Task: estimate the HSE12 result for monoclinic IrPt5 [C2/m].
Answer: volume per atom 14.9 A^3/atom

Measurements on SiS2 (I-42d) find a volume of 21.34 Å³/atom (diffraction).
Task: estimate the PET-OMat-S+D3(BJ) (machine-learned potential) result for CdI2-type SiS2 [P-3m1].
Answer: volume per atom 18.0 A^3/atom

Q: What does MACE-MPA-0 (machine-learned potential) give for tetragonal Au4Eu2GaGe3 [P-4m2]?
A: The volume per atom is 21.6 A^3/atom.

Task: estimate the DFT-PBEsol result for rhombohedral La2Pd9Sr [R-3m] (under an applied pressure of 12 GPa).
Answer: volume per atom 17.3 A^3/atom

Task: estimate the SevenNet-0 (machine-learned potential) result for tetragonal FeGa5U [P4/mmm] ([110] axis strained uniaxially by +3%).
Answer: volume per atom 17.5 A^3/atom

Experiment gives PtSn (P63/mmc) a volume of 19.78 Å³/atom (diffraction).
Q: What does AM05 give for NiAs-type PtSn?
A: The volume per atom is 20.2 A^3/atom.

Q: What does GAM give for tetragonal PSiV [P4/nmm]?
A: The volume per atom is 11.9 A^3/atom.

Q: What does DFT-PBEsol give for tetragonal CIn2Sr4 [I4_1/amd]?
A: The volume per atom is 30.9 A^3/atom.

Task: estimate the SevenNet-l3i5 (machine-learned potential) result for KCeRu2O6 [P4/mmm].
Answer: volume per atom 12.4 A^3/atom

Task: estimate the DFT-PBEsol result for orthorhombic Au5Ir [Cmmm].
Answer: volume per atom 16.5 A^3/atom

Task: estimate the rev-vdW-DF2 result for monoclinic Br4InOW [C2/m] (biaxial ε∥ = -1.5%, (100) plane).
Answer: volume per atom 25.3 A^3/atom

Q: What does DFT-PBEsol give for TaAu6Ni2 [C2/m]?
A: The volume per atom is 15.6 A^3/atom.